First-principles data

- V3TiC4 in Cmmm: HSE06 (remark: without LO-TO splitting) ω_max(Γ) 785 cm-1
- ZnTiO3 in Cmc21, +1.5% uniaxial strain along [010]: PBEsol (remark: without LO-TO splitting) ω_max(Γ) 757 cm-1
- AgZn2GaSe4 in I-42m, +2.4% uniaxial strain along [110], other dimensions held: PET-OMat-S+D3(BJ) (machine-learned potential) (remark: without LO-TO splitting) ω_max(Γ) 239 cm-1
- ordered Hf0.2Zr0.8 in Immm, +2% biaxial strain in the (010) plane: HSE06 (remark: without LO-TO splitting) ω_max(Γ) 175 cm-1
- zinc blende InN: PBEsol+D3(BJ) (remark: without LO-TO splitting) ω_max(Γ) 470 cm-1; vs lab value: InN (F-43m): highest zone-centre phonon 457 cm⁻¹ (film, Raman scattering)
- HgZn3Se2Te2 in P3m1: r2SCAN (remark: without LO-TO splitting) ω_max(Γ) 220 cm-1
- NiAs-type ScTe in P63/mmc: HSE06 (remark: without LO-TO splitting) ω_max(Γ) 215 cm-1
- ordered BaS0.2Se0.8 in Immm, +0.8% uniaxial strain along [010]: r2SCAN (remark: without LO-TO splitting) ω_max(Γ) 195 cm-1
- In2SnGeTe4 in P2/m: HSE06 (remark: without LO-TO splitting) ω_max(Γ) 137 cm-1
- AgHg2BS4 in I-4: PET-OMat-S (machine-learned potential) (remark: without LO-TO splitting) ω_max(Γ) 579 cm-1
- SrCa2O3 in P-3m1, at 6 GPa: PBEsol (remark: without LO-TO splitting) ω_max(Γ) 520 cm-1
- Zr2PtS6 in P-3m1, +1% uniaxial strain along [1-100]: r2SCAN+D3(BJ) (remark: without LO-TO splitting) ω_max(Γ) 360 cm-1